Calculated properties

GGA-PBEsol gives NbS (#109) a ρ(300 K) of 30.0 μΩ·cm.
r2SCAN meta-GGA gives VTaRh₆ (#123) a ρ(300 K) of 10.3 μΩ·cm.
GGA-PBEsol gives Sc₂TiC₂ (#15) (remark: doubtful) a ρ(300 K) of 60.4 μΩ·cm.
r2SCAN meta-GGA gives LaY2HfO (P4/mmm) a ρ(300 K) of 67.6 μΩ·cm.
r2SCAN meta-GGA predicts that ordered Hf₀.₅Ti₁.₅P (#107) has a ρ(300 K) of 20.8 μΩ·cm.
GGA-PBEsol gives Zr₄ZnSn (#97) a ρ(300 K) of 59.8 μΩ·cm.
r2SCAN meta-GGA gives Nb₂RuAl₃ (#194) a ρ(300 K) of 46.6 μΩ·cm.
r2SCAN meta-GGA predicts that MgLu₃O (#47) has a ρ(300 K) of 37.3 μΩ·cm.
GGA-PBEsol predicts that Ti₂Zn₂Sn (#65) has a ρ(300 K) of 46.7 μΩ·cm.
GGA-PBEsol gives ZrNb3C2N2 (P3m1) (on the lattice of TaNb3C2N2) a ρ(300 K) of 49.0 μΩ·cm.
GGA-PBEsol gives LaCuAlSi2 (I4mm) a ρ(300 K) of 17.2 μΩ·cm.
r2SCAN meta-GGA gives AuInSb (P4/nmm) a ρ(300 K) of 17.8 μΩ·cm.
GGA-PBEsol gives cubic ReO₃ (#221) a ρ(300 K) of 5.2 μΩ·cm. As measured, ReO3 (Pm-3m) has a resistivity of 6.95 μΩ cm (300 K).
r2SCAN meta-GGA gives ZnIn₂ (#140) (constrained to the AgIn₂ lattice) a ρ(300 K) of 14.6 μΩ·cm.
GGA-PBEsol gives CoPtSi2 (Pmc21) a ρ(300 K) of 28.3 μΩ·cm.
GGA-PBEsol gives HfNbN2 (P63/mmc) (on the lattice of HfZrN2) (remark: doubtful) a ρ(300 K) of 129.3 μΩ·cm.
GGA-PBEsol predicts that Ta₅Mo₃ (#65) has a ρ(300 K) of 9.3 μΩ·cm.
r2SCAN meta-GGA gives HfIr₂Cu (#139) (constrained to the TaIr₂Cu lattice) a ρ(300 K) of 21.7 μΩ·cm.
r2SCAN meta-GGA gives Ta₄AlSi (#97) a ρ(300 K) of 43.2 μΩ·cm.
GGA-PBEsol predicts that BaZnAl₃ (#107) has a ρ(300 K) of 19.0 μΩ·cm.
GGA-PBEsol predicts that Ni₆Ge₂Si (#189) ((0001) plane strained biaxially by +2%) has a ρ(300 K) of 13.8 μΩ·cm.
r2SCAN meta-GGA predicts that LiNi₂Si (#225) has a ρ(300 K) of 6.4 μΩ·cm.
GGA-PBEsol predicts that CaAlIn (#139) has a ρ(300 K) of 23.1 μΩ·cm.
r2SCAN meta-GGA gives Ti₄N₂AsSb (#187) a ρ(300 K) of 35.3 μΩ·cm.
GGA-PBEsol gives HfNbMo₂ (#6) a ρ(300 K) of 15.2 μΩ·cm.
GGA-PBEsol gives Zr₃NbC₄ (#65) a ρ(300 K) of 18.0 μΩ·cm.
r2SCAN meta-GGA gives NbWCN (Pm) (remark: doubtful) a ρ(300 K) of 32.7 μΩ·cm.
GGA-PBEsol predicts that MgLaNi₂As₂ (#164) has a ρ(300 K) of 35.5 μΩ·cm.
r2SCAN meta-GGA gives Hf4C2AsTe (P-6m2) a ρ(300 K) of 31.7 μΩ·cm.
GGA-PBEsol gives TaTiSi (#69) (constrained to the HfTiSi lattice) a ρ(300 K) of 41.6 μΩ·cm.
GGA-PBEsol predicts that B₃N₂As (#156) (under 8 GPa) has a ρ(300 K) of 15.6 μΩ·cm.
GGA-PBEsol gives CaPtAu2 (P4/mmm) a ρ(300 K) of 6.6 μΩ·cm.